Computed values

Q: What does GFN1-xTB (tight binding) give for trigonal Mo2SSe3 (space group P3m1) (remark: doubtful: it relaxed to a cell whose proportions differ from the given one's by over 8%)?
A: The volume is 20 Å³/atom.

Task: estimate the PBE+D3(BJ) result for tetragonal ZrCdO2Br2 (space group P4mm).
Answer: electron effective mass 0.41 m_e

Task: estimate the DFT-PBEsol result for HfV2WN2 (space group P4mm).
Answer: volume 11 Å³/atom

Task: estimate the PET-OMAD-S (machine-learned potential) result for cubic ZnS (uniaxial strain ε = +1.6% along [001]).
Answer: lowest optical phonon at the zone centre (negative if imaginary) 275.1 cm⁻¹

Q: What does PET-OMat-S (machine-learned potential) give for cubic AlLaO3 (space group Pm-3m)?
A: The bulk modulus is 192 GPa.
Experiment gives AlLaO3 (R-3c) a bulk modulus of 195.8 GPa (average of Carpenter et al.'s measured elastic constants).

Task: estimate the GLLB-SC result for monoclinic Sn2Ge2SeTe3 (space group Cm) (uniaxial strain ε = +1.5% along [001]).
Answer: electron effective mass 0.20 m_e

Task: estimate the PBE+D3(BJ) result for hexagonal MoVS2Se2 (space group P-6m2).
Answer: magnetic moment 0.1 μB/atom

Q: What does DFT-r2SCAN give for orthorhombic Sb4PAs3 (space group Pmm2) (constrained to the In4PAs3 lattice)?
A: The density of states within about 0.2 eV of the Fermi level is 0.484 states/eV per atom.

Q: What does PET-OMat-S+D3(BJ) (machine-learned potential) give for CsCl-type CsBr (space group Pm-3m)?
A: The volume is 40 Å³/atom.

Q: What does DFT-PBE give for monoclinic MnCdS2 (space group Cm)?
A: The largest spin moment on one atom is 4.012 μB.

Q: What does PET-OMat-S (machine-learned potential) give for Cu8S5Se3 (space group P3m1)?
A: The formation energy is -0.2 eV/atom.

Q: What does DFT-PBE give for orthorhombic NbBiK2O6 (space group Pmm2) (remark: doubtful: it includes the strain energy of another functional's geometry)?
A: The formation energy is -1.7 eV/atom.

Task: estimate the SevenNet-0 (machine-learned potential) result for orthorhombic Ti2ZrBaO7 (space group Imma).
Answer: bulk modulus 159 GPa

Task: estimate the LAK result for trigonal MnLi2N2 (space group P-3m1).
Answer: computed band gap 1.3 eV

Q: What does revTPSS give for orthorhombic CrCoO4 (space group Pnma) (remark: doubtful)?
A: The volume is 11 Å³/atom.
When CrCoO4 (Cmcm) is measured, the volume is 11.92 Å³/atom (diffraction).

Q: What does PET-OMAD-S (machine-learned potential) give for orthorhombic Ta2NbTi2C5 (space group Imm2)?
A: The formation energy is -0.8 eV/atom.

Q: What does MACE-MPA-0 (machine-learned potential) give for ZnTeO4 (space group Pnma)?
A: The shear modulus (Hill average) is 18.90 GPa, the Young's modulus (Hill average) is 50.12 GPa, the Poisson's ratio (Hill average) is 0.326, the longitudinal speed of sound in a polycrystal is 3.843 km/s, the transverse speed of sound in a polycrystal is 1.952 km/s and the elastic Debye temperature is 268.1 K.

Task: estimate the PET-OMAD-S (machine-learned potential) result for monoclinic Ti2ZrHfSi8 (space group Cm) (+0.5% (001) biaxial strain).
Answer: energy relative to the unstrained cell 0.642 meV/atom and mean in-plane stress, positive in tension 1.395 GPa

Task: estimate the DFT-PBEsol result for Sc2Ga2As3N (space group I4/mmm).
Answer: computed band gap 0.0 eV

Task: estimate the SevenNet-l3i5 (machine-learned potential) result for trigonal MoTaN (space group P3m1).
Answer: shear modulus (Hill average) 70.77 GPa, Young's modulus (Hill average) 195.3 GPa, elastic constant C11 354.2 GPa, elastic constant C12 191.8 GPa, elastic constant C13 238.2 GPa and elastic constant C33 439.0 GPa

Task: estimate the DFT (LDA) result for hexagonal MoWS2Se2 (space group P-6m2) (-1.5% (0001) biaxial strain).
Answer: computed smallest direct gap 1.470 eV
Experiment gives MoWS2Se2 (alloy, P63/mmc) an optical gap of 1.74 eV (nanostructure, UV-Vis absorbance).

Q: What does DFT-PBE give for rhombohedral GeSi4 (space group R-3m) (-1.5% (0001) biaxial strain)?
A: The lattice constant c is 48.04 Å, the density is 2.995 g/cm³, the mean distance to the nearest neighbour is 2.362 Å, the shortest distance from Ge to its first shell of neighbours is 2.378 Å and the longest distance from Ge to its first shell of neighbours is 2.422 Å.

Task: estimate the PET-MAD-S 1.6 (machine-learned potential) result for rhombohedral AlInCdO4 (space group R3m).
Answer: volume 12 Å³/atom

Task: estimate the DFT (LDA) result for orthorhombic Ni3In (space group Pmmm).
Answer: volume 12 Å³/atom

Q: What does PBE+U give for tetragonal Cd8Ag3Gd2 (space group I-42m)?
A: The formation energy is -0.1 eV/atom.

Task: estimate the PBE+D3 result for B2 HgCa.
Answer: volume 26 Å³/atom

Task: estimate the PBE0 result for monoclinic Ge3Si5 (space group C2/c).
Answer: computed band gap 1.8 eV

Task: estimate the DFT (LDA) result for tetragonal ZnCdO2 (space group P-4m2).
Answer: volume 13 Å³/atom

Task: estimate the DFT-PBEsol result for rhombohedral AgNaCl2 (space group R3m) (remark: doubtful).
Answer: hole mass (harmonic mean over directions) 1.013 m_e

Q: What does rev-vdW-DF2 give for HfTiSe4 (space group P-3m1)?
A: The density of states within about 0.2 eV of the Fermi level is 0.215 states/eV per atom.

Q: What does MACE-MPA-0 (machine-learned potential) give for trigonal GeTiO4 (space group P-3m1)?
A: The volume is 23 Å³/atom.

Task: estimate the DFT-PBEsol result for trigonal Ni2In3 (space group P-3m1) (remark: doubtful: it includes the strain energy of another functional's geometry).
Answer: formation energy -0.2 eV/atom
As measured, it has a formation enthalpy of -103.6 kJ/mol (298.15 K, experimental value quoted from Schmid).